CsMoHP2O9 (P21/c): calculated and measured properties

### Volume
| source | value | notes |
|---|---|---|
| DFT (PBEsol) | 15.73 Å³/atom | calculated |
| PET-OMat-S (machine-learned potential) | 16.59 Å³/atom | calculated |
| r2SCAN meta-GGA | 15.58 Å³/atom | calculated |
| HSE06 hybrid DFT | 16.28 Å³/atom | calculated |
| lab | 15.16 Å³/atom | diffraction |